GGA-PBE gives orthorhombic potassium manganese arsenide K3MnAs2 (Ibam) a largest atomic spin magnetic moment of 3.650 μB. MACE-MPA-0 (machine-learned potential) gives MgZnO2 (P3m1) a cell volume per atom of 12.3 Å^3/atom. GGA-PBEsol gives monoclinic lithium bismuth zirconium oxide LiBiZr2O6 (C2/m) a theoretical E_g of 2.55 eV. DFT-LDA gives orthorhombic copper tin antimonide Cu6SnSb (Pmm2) an electronic density of states near the Fermi level (within about 0.2 eV) of 0.222 states/eV per atom. GGA-PBEsol gives hexagonal tungsten molybdenum nitride W2Mo3N5 (P-6m2) (-1.6% biaxial strain in the (0001) plane) a lattice constant a of 2.800 angstrom, a unit cell dimension c of 14.41 angstrom, a density of 12.31 g/cm3, a mean nearest-neighbour distance of 2.152 angstrom, a shortest N–X distance (X in the first shell) of 2.140 angstrom and a longest N–neighbour distance in the first coordination sphere of 2.199 angstrom. In the lab, unstrained NbN (Fm-3m) shows a shear modulus of 165 GPa (Voigt average of elastic constants measured by neutron scattering), a Young's modulus of 400 GPa (sound velocity), a C11 of 608 GPa (295 K, neutron scattering) and a C12 of 134 GPa (295 K, neutron scattering). GGA-PBEsol gives NbN (Fm-3m) (on the lattice of ZrN) an electronic density of states near the Fermi level (within about 0.2 eV) of 0.530 states/eV per atom, an average Fermi velocity of 7.591 10⁵ m/s, a Voigt–Reuss–Hill shear modulus of 100.9 GPa, an E_VRH of 258.0 GPa, a single-crystal elastic constant C11 of 406.3 GPa and a single-crystal elastic constant C12 of 88.46 GPa. When Pt (Fm-3m) is measured, the volume is 15.09 Å³/atom (diffraction). DFT-LDA gives fcc Pt a cell volume per atom of 14.7 Å^3/atom. GGA-PBE predicts that rhombohedral Ni7Zn3Ga4 intermetallic (R3) has a lattice constant a of 10.96 angstrom and a unit cell dimension c of 5.014 angstrom.